At the DFT-r2SCAN level, CuYBaSe3 in Cmcm shows an electronic part of the relative permittivity at the r²SCAN level of 6.68.
According to DFT-r2SCAN, ZnMgBaAs2 in I-4m2 has a calculated density of 5.15 g/cm^3, an energy relative to competing phases of 16 meV atom⁻¹ and an atomisation energy per atom of 3.17 eV per atom.
According to r2SCAN+rVV10, Rb3TaTe4 in I-43m has a net spin moment of 0.00 Bohr magnetons per atom.
According to r2SCAN+U, MnNaCl3 in Pnma has a volume per atom of 22.1 Å^3/atom. Experimentally, MnNaCl3 (R-3) has a volume of 23.36 Å³/atom (diffraction).